GeSi4C5 (Imm2) | r2SCAN (remark: without LO-TO splitting) | highest phonon wavenumber at q = 0 (without LO–TO splitting): 895 cm^-1
Li2Al2SSe3 (C2) | r2SCAN | CBM effective mass: 0.41 m₀
Hf2N (P-3m1) | HSE06 | density of electronic states g(E) within roughly 0.2 eV on either side of the Fermi level: 0.536 states/eV per atom | avg. Fermi velocity v_F: 4.140 10⁵ m/s
Ti3Ge (Pm-3m) | PET-MAD-S 1.6 (machine-learned potential) (remark: without LO-TO splitting) | highest phonon wavenumber at q = 0 (without LO–TO splitting): 246 cm^-1
SrAl2O4 (Ama2) | HSE06 (remark: doubtful: it includes the strain energy of another functional's geometry) | E_f: -3.20 eV atom⁻¹ [measured: SrAl2O4 (P21): formation enthalpy -2325 kJ/mol (298 K, Barin's thermochemical tables)]
PbRuTeO6 (P312), +2% biaxial (0001) strain at constant perpendicular cell length | LDA | calculated bandgap: 0.00 eV
CuAl (Pnma) | r2SCAN | volume per atom: 13.8 Å³/atom [measured: CuAl (C2/m): volume 14.03 Å³/atom (diffraction)]
HfTi3Ga4Sb4 (I4mm) | r2SCAN | density of electronic states g(E) within roughly 0.4 eV on either side of the Fermi level: 0.732 states/eV per atom
aluminum monoxycarbide (I-42d) | MACE-MPA-0 (machine-learned potential) (remark: without LO-TO splitting) | highest phonon wavenumber at q = 0 (without LO–TO splitting): 815 cm^-1
HfSn2S6 (R-3), P = 2 GPa | optB88-vdW | lowest q = 0 optical phonon frequency ν_opt (minus sign if imaginary): 17.30 cm^-1
AuAsTe4 (C2/m) | PBEsol (remark: without LO-TO splitting) | highest phonon wavenumber at q = 0 (without LO–TO splitting): 158 cm^-1
Hf3InN (Cmcm) | PBEsol | density of electronic states g(E) within roughly 0.4 eV on either side of the Fermi level: 0.500 states/eV per atom
MgInZr8Au2 (I4/mmm) | MACE-MPA-0 (machine-learned potential) | elastic constant C44: 58.52 GPa | ν (Hill average): 0.332 | longitudinal wave velocity of the polycrystalline aggregate: 4.150 km/s | polycrystalline transverse sound velocity: 2.082 km/s | Debye temperature Θ_D from the average sound velocity: 248.1 K
CoPdAgIn (Pmmm) | PBEsol (remark: doubtful: it relaxed to a cell whose proportions differ from the given one's by over 8%) | E_f: 0.01 eV atom⁻¹
Ti4CuAgAl6 (C2/m) | EAM (force field) (remark: doubtful: it relaxed to a cell whose proportions differ from the given one's by over 8%) | bulk modulus K: 69 GPa
Co2Al2PbSi (Imma) | r²SCAN+rVV10 | E_f: -0.10 eV atom⁻¹
GaGeTe (C2/m), +2.25% uniaxial strain along [100] | BEEF-vdW (remark: doubtful: differences from other cells or methods may come from unequal k-meshes, smearings or other settings) | lowest q = 0 optical phonon frequency ν_opt (minus sign if imaginary): 33.62 cm^-1
CuIn3N2S2 (P-4m2) | SevenNet-l3i5 (machine-learned potential) (remark: without LO-TO splitting) | highest phonon wavenumber at q = 0 (without LO–TO splitting): 495 cm^-1
Al3P2As (P-4m2), at 2 GPa | PBEsol | volume per atom: 20.8 Å³/atom
InS (R-3m) | LDA | calculated bandgap: 0.65 eV [measured: InS (β, orthorhombic, Pnnm): band gap 2.07 eV (indirect)]
B19 TiPt | r²SCAN+SOC | density of electronic states g(E) within roughly 0.2 eV on either side of the Fermi level: 0.833 states/eV per atom | avg. Fermi velocity v_F: 3.600 10⁵ m/s
La2PtPdP2 (P-6m2) | PBEsol | density of electronic states g(E) within roughly 0.2 eV on either side of the Fermi level: 0.363 states/eV per atom | Hill-averaged shear modulus G_H: 48.91 GPa | VRH Young's modulus: 129.2 GPa | elastic constant C11: 216.2 GPa | elastic constant C12: 108.5 GPa | elastic constant C13: 80.24 GPa
Sr2CdBi2 (Cmc2_1), in the unit cell of Sr2MgBi2 | PBEsol (remark: without LO-TO splitting) | highest phonon wavenumber at q = 0 (without LO–TO splitting): 142 cm^-1
WMoPt4 (P4/mmm) | PBEsol | lowest q = 0 optical phonon frequency ν_opt (minus sign if imaginary): 48.29 cm^-1